DFT results

With HSE06 hybrid DFT, we obtain for KLa5Te8 (I-4) an atomic volume of 33.0 Å³ per atom.
Calculations on Y4Mg3Sn (Im-3m) with r2SCAN meta-GGA yield an atomic volume of 26.8 Å³ per atom.
Calculations on Ta3O7F (Cmmm) with r2SCANh yield an atomic volume of 14.1 Å³ per atom.
With r2SCAN+rVV10, we obtain for orthorhombic LaTiO3 (Pnma) an atomic volume of 12.3 Å³ per atom. Measurements on LaTiO3 (Pnma) find a volume of 12.52 Å³/atom (diffraction).